Computed values

Q: What does r2SCAN give for TaAgCs2Se4 (No. 70)?
A: The volume is 36.3 Å³ per atom.

Q: What does PBEsol give for Ca2Li2HfSe5 (C2/m)?
A: The transverse speed of sound in a polycrystal is 2.304 km/s and the elastic Debye temperature is 272.7 K.

Q: What does AM05 give for MgNi2Al (P4/mmm)?
A: The calculated band gap is 0.00 eV.

Task: estimate the GW (G₀W₀@HSE06) result for AlAuS2 (No. 166).
Answer: calculated band gap 2.62 eV

Task: estimate the r²SCAN+SOC result for PbSi4GeC4 (Cm).
Answer: density of states within about 0.2 eV of the Fermi level 0.123 states/eV per atom

Q: What does MS-B86bl give for LiBeAs (P63mc)?
A: The volume is 13.6 Å³ per atom.
Experimentally, LiBeAs (P4/nmm) has a volume of 14.57 Å³/atom (diffraction).

Q: What does rVV10 give for Cu3V (No. 221)?
A: The lowest optical phonon at the zone centre (negative if imaginary) is 156.6 cm⁻¹.

Q: What does r2SCAN give for Zr4Ta2C3 (No. 156)?
A: The density is 8.812 g/cm³, the mean distance to the nearest neighbour is 2.254 Å, the lattice constant a is 3.240 Å, the lattice constant c is 15.81 Å and the mean distance from the Zr site to its 3 nearest neighbours is 2.302 Å.

Q: What does PET-MAD-S 1.6 (machine-learned potential) give for LaAl2GaN4 (Pmm2)?
A: The bulk modulus is 160 GPa.

Task: estimate the RPA@r²SCAN result for GaTiN2 (No. 123) (remark: doubtful: the cell and its end members may not have kept one structure).
Answer: energy of mixing from GaN and TiN in the Fm-3m structure 160.6 meV/atom

Task: estimate the r2SCAN result for In4BAs4Sb (R3m) (at 3 GPa) (remark: doubtful).
Answer: density of states within about 0.2 eV of the Fermi level 0.079 states/eV per atom

Task: estimate the PBEsol result for ZnPdCaGe (No. 160).
Answer: density of states within about 0.2 eV of the Fermi level 0.459 states/eV per atom, mean Fermi velocity 5.722 10⁵ m/s, shear modulus (Hill average) 26.52 GPa, Young's modulus (Hill average) 70.14 GPa, elastic constant C11 136.5 GPa and elastic constant C12 79.44 GPa

Task: estimate the LDA (VWN) result for Ru3W (No. 194).
Answer: density of states within about 0.2 eV of the Fermi level 0.992 states/eV per atom

Q: What does PBEsol give for magnesium monosulfide (No. 136) (+1% equibiaxial strain in (110))?
A: The lowest optical phonon at the zone centre (negative if imaginary) is 44.06 cm⁻¹, the mean lattice thermal conductivity at 300 K is 15.73 W/(m K), the lattice thermal conductivity across the c axis at 300 K is 13.93 W/(m K), the lattice thermal conductivity along the c axis at 300 K is 19.33 W/(m K) and the mean lattice thermal conductivity at 300 K with a single isotope of each element is 16.18 W/(m K).

Q: What does MACE-MPA-0 (machine-learned potential) give for VNb3Ta2C6 (No. 156)?
A: The shear modulus (Hill average) is 189.5 GPa, the Young's modulus (Hill average) is 477.8 GPa, the elastic constant C11 is 577.9 GPa, the elastic constant C12 is 195.1 GPa, the elastic constant C13 is 229.5 GPa and the elastic constant C33 is 529.9 GPa.

Q: What does OFR2 give for PdMoZr2 (No. 225)?
A: The formation energy is -0.35 eV per atom.

Q: What does MS-PBEl give for GaTi2C (No. 166)?
A: The volume is 13.7 Å³ per atom.

Task: estimate the HSE06 result for TiMg6O8 (No. 225).
Answer: formation energy -2.87 eV per atom

Q: What does PBEsol give for Al2Mo3Nb3 (No. 155)?
A: The density of states within about 0.2 eV of the Fermi level is 0.950 states/eV per atom.

Q: What does MACE-MPA-0 (machine-learned potential) give for Ga2In2P2SbAs (No. 3)?
A: The volume is 26.6 Å³ per atom.

Q: What does PET-OMAD-S (machine-learned potential) give for GaPtYSr (No. 38)?
A: The volume is 25.2 Å³ per atom.

Task: estimate the HSE06 result for Nb5Ti (No. 187) (remark: doubtful: the cell and its end members may not have kept one structure).
Answer: energy of mixing from Ti and Nb in the P6/mmm structure 20.07 meV/atom

Q: What does HSE06 give for BiMg2Ba4AsSb2 (No. 6)?
A: The calculated smallest direct gap is 1.205 eV.

Q: What does LDA give for InNb4C2Te (No. 187)?
A: The density of states within about 0.2 eV of the Fermi level is 0.523 states/eV per atom.

Task: estimate the mBEEF result for Ba2Mg3Zn (R-3m).
Answer: volume 31.9 Å³ per atom

Q: What does MS2 give for B2NP (No. 115)?
A: The calculated smallest direct gap is 0.897 eV.

Q: What does PET-OMAD-S (machine-learned potential) give for WVNbTi (No. 216) (+1.5% (001) biaxial strain, out-of-plane dimension fixed)?
A: The lowest optical phonon at the zone centre (negative if imaginary) is 138.3 cm⁻¹.

Task: estimate the HSE06 result for BaPbSSe (R3m).
Answer: mean electron effective mass 0.27 electron masses

Task: estimate the AM05 result for TaPd (P4/mmm).
Answer: density of states within about 0.2 eV of the Fermi level 0.743 states/eV per atom and mean Fermi velocity 5.431 10⁵ m/s

Task: estimate the AM05 result for ZnMgNaKP2 (No. 25).
Answer: volume 22.0 Å³ per atom

Q: What does r2SCAN give for Li7O2Cl3 (I4/mmm)?
A: The density is 2.076 g/cm³, the mean distance to the nearest neighbour is 2.074 Å, the lattice constant a is 3.826 Å, the lattice constant c is 20.43 Å and the mean distance from the Cl site to its first shell of neighbours is 2.703 Å.

Q: What does rVV10 give for Sn2GeSSe5 (P3m1)?
A: The elastic constant C44 is 7.51 GPa and the Poisson's ratio (Hill average) is 0.328.